Simulation summary

Calculations on monoclinic Ni3Fe2Mn [P2/m, No. 10] with PET-OMat-S (machine-learned potential) yield a shear modulus (VRH average) of 67.13 GPa, an E_Hill of 169.5 GPa, a polycrystalline Poisson's ratio ν (Hill average) of 0.263, a polycrystalline longitudinal sound velocity of 5.007 km s⁻¹, a v_t (polycrystal) of 2.841 km s⁻¹ and a θ_D from the mean sound velocity of 417.8 K. With PBEsol, we obtain for cubic ordered Mg0.75Zn0.25Se [Pm-3m, No. 221] a shear modulus (VRH average) of 42.59 GPa, an E_Hill of 106.0 GPa, an elastic stiffness coefficient c11 of 129.2 GPa, an elastic stiffness coefficient c12 of 38.92 GPa and an elastic stiffness coefficient c44 of 40.97 GPa. Calculations on AlGa3N4 [P-43m] with PBEsol yield a shear modulus (VRH average) of 108.9 GPa, an E_Hill of 274.6 GPa, an elastic stiffness coefficient c11 of 274.8 GPa, an elastic stiffness coefficient c12 of 150.1 GPa, an elastic stiffness coefficient c44 of 158.2 GPa and a polycrystalline Poisson's ratio ν (Hill average) of 0.261. With MACE-MPA-0 (machine-learned potential), we obtain for rhombohedral Sn2Pb3SSe4 [R3m, No. 160] a shear modulus (VRH average) of 20.63 GPa, an E_Hill of 53.76 GPa, an elastic stiffness coefficient c11 of 72.04 GPa, an elastic stiffness coefficient c12 of 28.24 GPa, an elastic stiffness coefficient c13 of 36.94 GPa and an elastic stiffness coefficient c33 of 60.98 GPa. With PET-OMat-S (machine-learned potential), we obtain for monoclinic Cd6SeSTe4 [Cm, No. 8] a shear modulus (VRH average) of 13.99 GPa, an E_Hill of 37.38 GPa, a maximum zone-centre vibrational frequency of the computational cell of 234.1 cm^-1, an enthalpy of mixing ΔH_mix from the Cm end members Cd3STe2 and Cd3SeTe2 of 0.135 meV per atom, a polycrystalline Poisson's ratio ν (Hill average) of 0.336 and a polycrystalline longitudinal sound velocity of 3.249 km s⁻¹. With MACE-MPA-0 (machine-learned potential), we obtain for orthorhombic ordered Cd0.25Zn0.75O [Amm2, No. 38] a shear modulus (VRH average) of 26.81 GPa, an E_Hill of 74.08 GPa, a polycrystalline Poisson's ratio ν (Hill average) of 0.381, a polycrystalline longitudinal sound velocity of 5.057 km s⁻¹, a v_t (polycrystal) of 2.216 km s⁻¹ and a θ_D from the mean sound velocity of 307.9 K. Calculations on In4AlP3Sb2 [R3m] with PET-MAD-S 1.6+D3(BJ) (machine-learned potential) yield a shear modulus (VRH average) of 25.88 GPa, an E_Hill of 67.56 GPa, an elastic stiffness coefficient c11 of 96.82 GPa, an elastic stiffness coefficient c12 of 40.05 GPa, an elastic stiffness coefficient c13 of 34.40 GPa and an elastic stiffness coefficient c33 of 109.7 GPa. Calculations on orthorhombic ordered Sc0.6Al0.4N [Immm, No. 71] with PBE yield a shear modulus (VRH average) of 148.8 GPa, an E_Hill of 362.0 GPa, a polycrystalline Poisson's ratio ν (Hill average) of 0.217, a polycrystalline longitudinal sound velocity of 9.942 km s⁻¹, a v_t (polycrystal) of 5.979 km s⁻¹ and a θ_D from the mean sound velocity of 903.9 K. Calculations on monoclinic ordered Si0.5Ge2.5C2 [Cm, No. 8] with PET-OMAD-S (machine-learned potential) yield a shear modulus (VRH average) of 60.47 GPa, an E_Hill of 155.0 GPa and a maximum zone-centre vibrational frequency of the computational cell of 1010 cm^-1. Calculations on orthorhombic Cu2RhZr3 [Cmmm, No. 65] with PET-OMAD-S (machine-learned potential) yield a shear modulus (VRH average) of 25.01 GPa and an E_Hill of 70.47 GPa. Measurements on HgSe (F-43m) find a shear modulus of 14.8 GPa (isotropic average of measured elastic constants), a C11 of 69 GPa (0 K, 10 MHz ultrasonic pulse-echo), a C12 of 44 GPa (300 K), a C44 of 23 GPa (single crystal) and a Poisson's ratio of 0.361 (isotropic average of measured elastic constants). With Stillinger-Weber (force field), we obtain for zinc blende mercury selenide a shear modulus (VRH average) of 18.81 GPa, an E_Hill of 50.32 GPa, an elastic stiffness coefficient c11 of 70.47 GPa, an elastic stiffness coefficient c12 of 42.16 GPa, an elastic stiffness coefficient c44 of 22.76 GPa and a polycrystalline Poisson's ratio ν (Hill average) of 0.338. With rVV10, we obtain for trigonal Sb2Ge2Se5 [P-3m1, No. 164] a shear modulus (VRH average) of 27.22 GPa, an E_Hill of 67.36 GPa, an elastic stiffness coefficient c11 of 93.04 GPa, an elastic stiffness coefficient c12 of 24.34 GPa, an elastic stiffness coefficient c13 of 26.32 GPa and an elastic stiffness coefficient c33 of 55.19 GPa. With PET-OMat-S (machine-learned potential), we obtain for W4Al4BiSb3 [Imm2] a shear modulus (VRH average) of 107.9 GPa, an E_Hill of 259.4 GPa, a maximum zone-centre vibrational frequency of the computational cell of 326.7 cm^-1 and an enthalpy of mixing ΔH_mix from the I4mm end members WAlBi and WAlSb of 6.204 meV per atom. With PET-OMat-S (machine-learned potential), we obtain for AlInB6P4Sb4 [Cm] a shear modulus (VRH average) of 37.83 GPa, an E_Hill of 96.53 GPa, a maximum zone-centre vibrational frequency of the computational cell of 786.3 cm^-1 and an enthalpy of mixing ΔH_mix from the Pm end members InB3P2Sb2 and AlB3P2Sb2 of 4.809 meV per atom. With MACE-MPA-0 (machine-learned potential), we obtain for trigonal Cu2Co [P-3m1, No. 164] a shear modulus (VRH average) of 66.21 GPa, an E_Hill of 173.1 GPa, an elastic stiffness coefficient c11 of 270.6 GPa, an elastic stiffness coefficient c12 of 117.3 GPa, an elastic stiffness coefficient c13 of 75.55 GPa and an elastic stiffness coefficient c33 of 270.8 GPa. With PBE, we obtain for Pb3S2Se [P-3m1] a shear modulus (VRH average) of 29.19 GPa, an E_Hill of 73.52 GPa, an elastic stiffness coefficient c11 of 87.64 GPa, an elastic stiffness coefficient c12 of 27.03 GPa, an elastic stiffness coefficient c13 of 38.17 GPa and an elastic stiffness coefficient c33 of 76.05 GPa. With PBEsol, we obtain for cubic ordered Zn0.75Cd0.25Se [P-43m, No. 215] a shear modulus (VRH average) of 19.93 GPa, an E_Hill of 54.53 GPa, an elastic stiffness coefficient c11 of 85.66 GPa, an elastic stiffness coefficient c12 of 60.73 GPa, an elastic stiffness coefficient c44 of 27.29 GPa and a polycrystalline Poisson's ratio ν (Hill average) of 0.368. With PET-OMAD-S (machine-learned potential), we obtain for Ta2CuAl [Pmmm] a shear modulus (VRH average) of 57.60 GPa, an E_Hill of 155.0 GPa, a polycrystalline Poisson's ratio ν (Hill average) of 0.345, a polycrystalline longitudinal sound velocity of 4.476 km s⁻¹, a v_t (polycrystal) of 2.176 km s⁻¹ and a θ_D from the mean sound velocity of 292.3 K. Calculations on tetragonal Pt3Co2Fe [P4/mmm, No. 123] with EAM (force field) yield a shear modulus (VRH average) of 63.04 GPa, an E_Hill of 173.1 GPa, an elastic stiffness coefficient c11 of 337.2 GPa, an elastic stiffness coefficient c12 of 159.1 GPa, an elastic stiffness coefficient c13 of 205.3 GPa and an elastic stiffness coefficient c33 of 243.7 GPa. Calculations on cubic PdRbCsCl6 [F-43m, No. 216] with MACE-MPA-0 (machine-learned potential) yield a shear modulus (VRH average) of 5.43 GPa, an E_Hill of 13.57 GPa, a maximum zone-centre vibrational frequency of the computational cell of 311.1 cm^-1, a polycrystalline Poisson's ratio ν (Hill average) of 0.249, a polycrystalline longitudinal sound velocity of 2.287 km s⁻¹ and a v_t (polycrystal) of 1.321 km s⁻¹. With MACE-MPA-0 (machine-learned potential), we obtain for tetragonal CuAgCo2 [P4mm, No. 99] a shear modulus (VRH average) of 45.91 GPa, an E_Hill of 122.5 GPa, an elastic stiffness coefficient c11 of 205.4 GPa, an elastic stiffness coefficient c12 of 63.94 GPa, an elastic stiffness coefficient c13 of 111.0 GPa and an elastic stiffness coefficient c33 of 130.7 GPa. Calculations on PdNi3 [Pmmn] with PET-OMat-S (machine-learned potential) yield a shear modulus (VRH average) of 58.54 GPa, an E_Hill of 158.9 GPa, a polycrystalline Poisson's ratio ν (Hill average) of 0.357, a polycrystalline longitudinal sound velocity of 5.203 km s⁻¹, a v_t (polycrystal) of 2.450 km s⁻¹ and a θ_D from the mean sound velocity of 358.3 K. Calculations on orthorhombic Co5IrMoW [Amm2, No. 38] with PET-OMat-S (machine-learned potential) yield a shear modulus (VRH average) of 133.1 GPa, an E_Hill of 340.1 GPa, a polycrystalline Poisson's ratio ν (Hill average) of 0.277, a polycrystalline longitudinal sound velocity of 5.742 km s⁻¹, a v_t (polycrystal) of 3.187 km s⁻¹ and a θ_D from the mean sound velocity of 459.8 K. Calculations on In6P4SbAs [C222] with GFN1-xTB (tight binding) yield a shear modulus (VRH average) of 15.79 GPa, an E_Hill of 43.63 GPa, a maximum zone-centre vibrational frequency of the computational cell of 339.8 cm^-1, a polycrystalline Poisson's ratio ν (Hill average) of 0.381, a Vickers hardness H_V from an empirical formula of 2.385 GPa and a polycrystalline longitudinal sound velocity of 4.055 km s⁻¹.